formula & space group & case & theory & remark & result & observed \\
\hline
Ni$_{2}$PtF$_{8}$ (001) & C2/m, monoclinic & 8.3 Å thick & GAM & not the ground state & largest spin moment on one atom 1.652 μB & - \\
Mo2SSe3 & - & Cl substituting for Se (site 2 of 3) in a sheet, 1 in 18 & PBEsol & doubtful & work function 4.11 eV & - \\
TaNbW$_{2}$Ru$_{4}$Co$_{8}$ & I4mm, tetragonal & - & rMS-RPBEl & - & density of states within about 0.4 eV of the Fermi level 0.736 states/eV per atom & - \\
W2Ni3IrCo2 & Pm & - & AM05 & doubtful: it includes the strain energy of another functional's geometry & energy of mixing from WIr2Co and WNi2Co in the Ama2 structure 1.799 meV/atom & - \\
La$_{3}$GeN (100) & P4/mbm, tetragonal & 3.5 Å thick & r2SCAN+rVV10+SOC & - & work function 2.64 eV & - \\
rhombohedral UCdO$_{4}$ & - & Tl replacing Cd, 1 out of 4 & mBEEF & - & net spin moment of the cell 0.998 μB; largest spin moment on one atom 0.396 μB & - \\
YInO3 & Pnma & Ga substituting for In, 1 in 8 & HSE06 & - & computed widest gap near the Fermi level 4.383 eV; computed gap between filled and empty levels 4.383 eV & undoped YInO3 (P63cm): band gap = 3.8 eV (powder, diffuse reflectance edge) \\
SrCu$_{2}$SiS$_{4}$ & I$\bar{4}$2m, tetragonal & Ge replacing Si, 1 out of 4 & HSE06 & - & computed widest gap near the Fermi level 2.353 eV; computed gap between filled and empty levels 2.353 eV & undoped SrCu2SiS4 (trigonal): band gap = 3.04 eV \\
Y$_{3}$PtIn$_{5}$ (10$\bar{1}$0) & P$\bar{6}$2m, hexagonal & 19.2 Å thick & PET-OMat-S (machine-learned potential) & - & surface energy 0.87 J/m² & - \\
In2AlNP2 & Imm2 & (100) surface, 9.4 Å film & HSEsol & - & computed band gap 1.44 eV & - \\
Ni$_{4}$Si & I4/m, tetragonal & - & HSE06 & - & density of states within about 0.2 eV of the Fermi level 0.519 states/eV per atom & - \\
rutile GeO$_{2}$ & - & Se replacing Ge, 1 out of 16 & HSE06 & - & computed widest gap near the Fermi level 2.949 eV; computed gap between filled and empty levels 2.949 eV & undoped GeO2 (rutile, P42/mnm): band gap = 4.68 eV \\
PtCuAg4 & C2/m & - & PET-OMAD-S (machine-learned potential) & - & formation energy 0.05 eV per atom & - \\
Bi$_2$AcLi$_2$Rb & No. 164 & - & HSE06 & - & volume 33.5 Å³ per atom & - \\
CrHfCN & Cm, monoclinic & neutral C monovacancy, 32-atom supercell & r²SCAN & - & mean outward shift of the defect site's first shell of neighbours 0.062 Å; largest shift of a host atom 0.089 Å & - \\
MgTa$_{3}$B$_{8}$ & P6/mmm, hexagonal & Ag replacing Mg, 1 out of 4 & MVS & - & density of states within about 0.4 eV of the Fermi level 0.244 states/eV per atom & - \\
LaIrAl$_{2}$ (001) & Cmcm, orthorhombic & 11.0 Å thick & PBEsol & - & density of states within about 0.2 eV of the Fermi level 0.591 states/eV per atom & - \\
BaSF & C2/m, monoclinic & - & HSE06 & - & computed widest gap near the Fermi level 3.664 eV; computed gap between filled and empty levels 3.664 eV & band gap = 2.7 eV (optical reflectance) \\
Sr2AlGeP & P21/m & - & HISS & - & computed smallest direct gap 1.454 eV; hole mass (harmonic mean over directions) 0.238 m_e & - \\
W$_{2}$TiMoS$_{8}$ & P3m1, trigonal & Bi replacing Mo, 1 out of 4 & r2SCAN+D3(BJ) & - & lattice constant a 3.252 Å; lattice constant c 24.44 Å; mean distance from the doped site to its 6 nearest neighbours 2.602 Å; change in volume per atom 2.614 % & - \\
NbW$_{2}$Mo$_{8}$ (100) & C2/m, monoclinic & 16.8 Å thick & BLYP & - & density of states within about 0.2 eV of the Fermi level 0.731 states/eV per atom & - \\
Ti$_{6}$WIr$_{5}$ & Cmmm, orthorhombic & - & HSE06 & - & computed band gap 0.00 eV & - \\
LuIn$_{8}$As$_{9}$ & Cm, monoclinic & pair in the close arrangement & r2SCAN+SOC & doubtful: it includes the strain energy of another functional's geometry & interaction energy of the pair (negative for attraction) -0.025 eV & - \\
YCoSi (100) & P4/nmm, tetragonal & 3.9 Å thick & r²SCAN & - & surface energy 1.80 J/m² & - \\